First-principles data

PBE run on trigonal ordered PbS0.5Te0.5 [P3m1] (remark: without LO-TO splitting) finished: highest zone-center phonon = 190 cm⁻¹
MACE-MPA-0 (machine-learned potential) run on tetragonal CoRu2W [P4/mmm] (remark: without LO-TO splitting) finished: highest zone-center phonon = 193 cm⁻¹
PET-OMAD-S (machine-learned potential) run on TaNbW2S8 [Cmmm] (remark: without LO-TO splitting) finished: highest zone-center phonon = 513 cm⁻¹
GW (G0W0 from PBE) run on vacancy-ordered double perovskite rubidium hexachlorostannate finished: calculated band gap = 5.08 eV; vs lab value: optical gap 4.42 eV (powder, diffuse reflectance)
PBE run on hexagonal cesium magnesium chloride [P63/mmc], (0001)-plane biaxial strain: -3.6% (remark: without LO-TO splitting) finished: highest zone-center phonon = 365 cm⁻¹
RPBE run on Co2IrSi6 [Immm] (remark: doubtful: it includes the strain energy of another functional's geometry) finished: formation energy = -0.41 eV per atom
LDA run on monoclinic Cu2O2Pb [C2/c], (010)-plane biaxial strain: -1.5% finished: energy relative to the unstrained cell = 1.876 meV/atom, mean in-plane stress, positive in tension = -1.448 GPa
r2SCAN run on rhombohedral CdIr4 [R-3m] finished: density of states within about 0.2 eV of the Fermi level = 0.881 states/eV per atom